First-principles data

When Cs2W3O9(TeO3) (P6_3, No. 173) is calculated with PBE+U, the high-frequency dielectric constant is 4.18.

As measured, Sc2Co (I4/mcm) has a formation enthalpy of -80.2 kJ/mol, or -0.277 eV per atom (give or take 0.02, by direct synthesis calorimetry). When Sc2Co (I4/mcm, No. 140) is calculated with HSE06 hybrid DFT, the formation energy per atom is -0.1 eV per atom.

As measured, CsBr (Pm-3m) has a longitudinal speed of sound of 2.464 km/s (CsCl structure, polycrystal, derived from elastic constants and density, VRH average), a transverse speed of sound of 1.413 km/s (CsCl type, single crystal, 286 K, Hill average of single-crystal constants, ultrasonic pulse) and a Debye temperature of 137.2 K (CsCl type, single crystal, 286 K, from elastic constants, Hill average of single-crystal constants, ultrasonic pulse). When B2 cesium bromide is calculated with revPBE+D3, the longitudinal wave velocity v_l is 2.28 km/s, the transverse sound velocity is 1.33 km/s and the θ_Debye is 126 K.

As measured, NaCl (Fm-3m) has a band gap of 8.8 eV (single crystal, approximate, from Wannier-Mott exciton series limit). We ran G0W0 from PBE on sodium chloride (NaCl) (with r2SCAN cell and atomic positions) and found that its theoretical smallest direct band-gap energy E_g,dir is 8.19 eV.

Experiment gives CaCO3 (Pnma) a formation enthalpy of -1207 kJ/mol (BaCO3 type, 298 K). When aragonite calcium carbonate is calculated with revPBE, the formation energy per atom is -2.1 eV per atom.

We ran LC-ωPBE on Sr-åkermanite (strontium magnesium disilicate) (P-42_1m, No. 113) (with r2SCAN cell and atomic positions) and found that its theoretical smallest direct band-gap energy E_g,dir is 12.16 eV.

In experiments on Cs2Cd3Te4 (Ibam), a = 6.667, b = 13.01, c = 15.39 Å (diffraction, on the paper's own axes). We ran vdW-DF3-opt2 on Cs2Cd3Te4 (Ibam, No. 72) and found that its a is 6.717 Å, its b-axis lattice constant is 13.160 Å and its c-axis length is 15.369 Å.

Experimentally, CrB (Cmcm) has a = 2.967, b = 7.868, c = 2.931 Å (Guinier-Hägg X-ray diffraction, on the paper's own axes). We ran revPBE on orthorhombic chromium monoboride and found that its a is 2.939 Å, its b-axis lattice constant is 7.868 Å and its c-axis length is 2.926 Å.